Computed values

half-Heusler LuNiBi [F-43m] by PET-OMat-S (machine-learned potential) -> volume 21.8 Å³/atom
rock-salt HfC [Fm-3m] by DFT (PBE) -> volume 12.6 Å³/atom
Ni1 Zr2 [I4/mcm], at 6 GPa by EAM (force field) -> volume 17.0 Å³/atom [expt.: Ni1 Zr2 (I4/mcm) at ambient pressure: volume = 18.47 Å³/atom (diffraction)]
C2 Ge5 Si1 [P3m1] by rev-vdW-DF2 -> volume 18.5 Å³/atom
AlTaO4 [Pbcn], -1% biaxial strain in the (100) plane by DFT (PBE) -> volume 10.2 Å³/atom [expt.: unstrained AlTaO4 (Pbcn): volume = 10.06 Å³/atom (diffraction)]
Ti3WSi8 [Amm2], +2% uniaxial strain along [100] by PET-OMAD-S (machine-learned potential) -> volume 13.9 Å³/atom
Mg2 O3 Zn1 [I4/mmm], (001)-plane biaxial strain: -1.6% by rigid-ion Morse (force field) -> volume 9.2 Å³/atom
Cu5 Ni3 [Cm], (001)-plane biaxial strain: +2.25% by MACE-MPA-0 (machine-learned potential) -> volume 11.8 Å³/atom
PdNiGeSi [P4mm], +0.8% biaxial strain in the (100) plane by DFT (PBEsol) -> volume 13.5 Å³/atom
As2 Ga4 P1 Sb1 [R3m], (0001)-plane biaxial strain: +3% by DFT (PBEsol) -> volume 24.5 Å³/atom
As1 Mn1 Na1 [P4/nmm] by DFT (PBE) (remark: not the ground state) -> volume 18.5 Å³/atom [expt.: volume = 20.87 Å³/atom (diffraction)]
2H-MoTe2, at 0.5 GPa by rev-vdW-DF2 -> volume 25.0 Å³/atom [expt.: MoTe2 (P63/mmc) at ambient pressure: volume = 24.96 Å³/atom (diffraction)]
C2 Ge1 Pb1 [P-4m2], uniaxial strain ε = -1% along [110] by DFT (PBE) -> volume 15.5 Å³/atom
GeBi4Te7 [P-3m1], at 2 GPa by DFT-LDA -> volume 30.3 Å³/atom
Al1 Cu1 S2 [R-3m] by PBE+D3(BJ) -> volume 18.2 Å³/atom [expt.: Al1 Cu1 S2 (I-42d): volume = 18.38 Å³/atom (diffraction)]
Fe1 Ni3 [I4/mmm] by EAM (force field) -> volume 11.1 Å³/atom [expt.: Fe1 Ni3 (Pm-3m): volume = 11.14 Å³/atom (diffraction)]